First-principles data

## RhTe in P4/nmm
r²SCAN, from the optical spectrum results
Drude plasma frequency: 4.24 eV

## Cs28HgZn7P14 in R-3, temperature: 300
r²SCAN results
c-axis lattice thermal conductivity at 300 K from the Boltzmann transport equation with r2SCAN: 0.30 W/mK

## Fe$_4$B$_6$O$_{13}$ in Cc
r²SCAN+U results
remark: without LO-TO splitting
maximum zone-center phonon frequency (no LO-TO splitting): 1429 cm-1

## In$_3$GaSb$_4$ in P$\bar{4}$3m
Boltzmann equation in r²SCAN+rVV10 results
off-diagonal fraction κ$_{OD}$/κ$_L$ at 300 K (BTE, r2SCAN): 0.94 %
κ$_{ph}$ anisotropy ratio (max/min, 300 K, r2SCAN-BTE): 1.00
κ$_{lat}$ along the lowest-conductivity axis (T = 300 K, BTE, r²SCAN): 11.78 W/mK
average phonon linewidth-to-frequency ratio at 300 K from the Boltzmann transport equation with r2SCAN: 0.83 %
average κ$_{lat}$ (r2SCAN+vdW, 300 K): 11.8 W/mK

## Nb$_6$C$_5$H in C2/m
r²SCAN results
ω$_{log}$ (r2SCAN): 32.0 meV
r2SCAN London penetration depth λ$_L$ in the clean limit: 63 nm
r2SCAN superconducting coherence length in the clean limit: 34 nm
Fermi-surface variation of the superconducting energy gap Δ calculated with r2SCAN: 38 %
r2SCAN product λ⟨ω²⟩ of EPC constant and mean square phonon frequency: 1496 meV²
superconducting thermodynamic critical field B$_c$ at T = 0 K: 118 mT

## Ca$_2$SnGeTe$_4$ in Imma, no spin
r²SCAN+rVV10 results
cell volume per atom: 30.8 Å³ per atom

## Ba$_4$La$_4$AlTi$_7$O$_{21}$N$_3$ in P1, gap: HSE06, wavelength: 193, period: 100, width: 27, height: 150
Meep, on r²SCAN with the gap of HSE06 results
wire-grid polarisation extinction ratio for 193 nm light: 39.3 dB
optical transmission through the wire-grid polarizer (WGP) at 193 nm: 36 %

## TaW3O9F3 in R32
r²SCAN, for the best-conducting or the mean polarisation results
lowest plasmon energy for the most conductive or the average polarisation: 1.44 eV

## SrPo$_3$ in I4/mmm
r²SCAN results
E$_f$: -0.68 eV/atom

## Y$_2$S$_3$ in Pnma
r²SCAN+rVV10 results
cell volume per atom: 21.4 Å³ per atom
experiment: Y2S3 (P21/m): volume 23.57 Å³/atom (293 K, diffraction)

## Hg2As3P in Pc, (111) surface
r²SCAN results
remark: may be polar
γ$_{surf}$: 0.40 J/m^2

## Fe$_3$Pt in Pm$\bar{3}$n, (211) face
r²SCAN results
γ$_{surf}$: 2.29 J/m^2

## half-Heusler NbFeSb
Boltzmann equation in r²SCAN results
off-diagonal fraction κ$_{OD}$/κ$_L$ at 300 K (BTE, r2SCAN): 0.44 %
κ$_{ph}$ anisotropy ratio (max/min, 300 K, r2SCAN-BTE): 1.00
κ$_{lat}$ along the lowest-conductivity axis (T = 300 K, BTE, r²SCAN): 30.50 W/mK
average phonon linewidth-to-frequency ratio at 300 K from the Boltzmann transport equation with r2SCAN: 0.48 %
average κ$_L$ at 300 K (BTE, r2SCAN): 30.50 W/mK
experiment: thermal conductivity 17 W/(m K) (polycrystal, 295 K)

## Ga$_3$AsS$_3$ in Pmn2$_1$
r²SCAN+rVV10 results
E$_f$: -0.69 eV/atom

## YRh4B4 in P42/n
r²SCAN results
cell volume per atom: 12.4 Å³ per atom
experiment: YRh4B4 (P42/nmc): volume 11.59 Å³/atom (diffraction)

## chalcopyrite MgGeP$_2$, temperature: 300
r²SCAN results
c-axis lattice thermal conductivity at 300 K from the Boltzmann transport equation with r2SCAN: 25.84 W/mK

## Sc$_4$SbSeBr$_4$ in P3m1
r²SCAN results
mass density: 4.37 g/cm^3
energy above the lowest-energy combination of other phases: 26 meV/atom
cohesive energy: 4.30 eV/atom
total DOS at the Fermi energy: 0.38 per eV per atom

## Na$_4$CdP$_2$ in I2$_1$2$_1$2$_1$
G₀W₀@r²SCAN (with r²SCAN's spin-orbit coupling added) results
calculated lowest direct G₀W₀ quasiparticle gap including SOC: 1.37 eV
calculated offset of the smallest direct gap above the band gap in G0W0 with SOC: 0.00 eV

## 2H-NbS$_2$
r²SCAN+rVV10 results
mass density: 4.45 g/cm^3
energy above the lowest-energy combination of other phases: -4 meV/atom
cohesive energy: 5.51 eV/atom
experiment: density 4.41 g/cm³ (hexagonal); NbS2 (phase not stated): cohesive energy 5.68 eV per atom

## CaDyTiNbO4N2 in Pm
r²SCAN results
E$_f$: -2.79 eV/atom

## Cu$_3$TaTe$_4$ in P$\bar{4}$2m, temperature: 600, bands: hse06, carriers: holes, doping: 19
strained cells' levels (r²SCAN, without spin-orbit coupling) results
valence-band deformation potential: 1.8 eV

## Cs$_3$AsTe$_3$ in P2$_1$/m
r²SCAN+rVV10 results
E$_f$: -0.95 eV/atom

## MoO$_3$ in P2$_1$
r²SCAN+U results
mass density: 3.98 g/cm^3
energy above the lowest-energy combination of other phases: 6 meV/atom
experiment: MoO3 (molybdite, Pnma): density 4.72 g/cm³

## ZnBeGe$_2$N$_4$ in I$\bar{4}$
r²SCAN results
shear elastic modulus: 124 GPa
elastic modulus: 308 GPa